[PBEsol] SrB2Se4 (space group Cccm) (remark: without LO-TO splitting): top zone-centre optical mode = 714 cm-1
[LDA] silicon carbide (SiC) (space group P-6m2), under an applied pressure of 3 GPa: atomic volume = 12.2 Å³ per atom; vs observed: SiC (24-layer polytype, R3m) at ambient pressure: volume 10.37 Å³/atom (diffraction)
[MACE-MPA-0 (machine-learned potential)] Ta2V2CN3 (space group Pmm2): lowest zone-center optical phonon frequency (negative if imaginary) = 76.02 cm-1
[rev-vdW-DF2] inverse spinel Cd2SnO4 (space group Imma): atomic volume = 14.7 Å³ per atom; vs observed: Cd2SnO4 (Pbam): volume 12.51 Å³/atom (diffraction)